Simulation summary

PET-OMat-S (machine-learned potential) predicts that CaCuV4O12 (P-1) (remark: without LO-TO splitting) has a highest phonon wavenumber at q = 0 (without LO–TO splitting) of 972 cm-1.

PBE gives TaSbSe5 (Pm) a ⟨d⟩ from the Sb site to its 6 NNs of 3.122 Å.

PBEsol predicts that MgSnN2 (R3m) has a wavenumber of the lowest-lying optical phonon at the Brillouin zone centre (negative if imaginary) of 119.9 cm-1.

RPBE predicts that CuSbS2 (Pnma) (+1% uniaxial strain along [001]) has an average volume per atom of 22.4 Å³/atom. As measured, unstrained CuSbS2 (Pnma) has a volume of 20.70 Å³/atom (diffraction).

HSE06@PBE gives a two-dimensional structure of MoSe2 (-0.5% biaxial strain in its plane) a CBM depth below vacuum of 3.34 eV.

RPBE predicts that ZrNbN2 (P4/mmm) has an average volume per atom of 11.7 Å³/atom.

PBEsol predicts that TaSiGe2 (R3m) has a formation enthalpy of 0.63 eV/atom.

PBE0@PBE gives a sheet of WMoS4 a calculated band gap of 2.97 eV.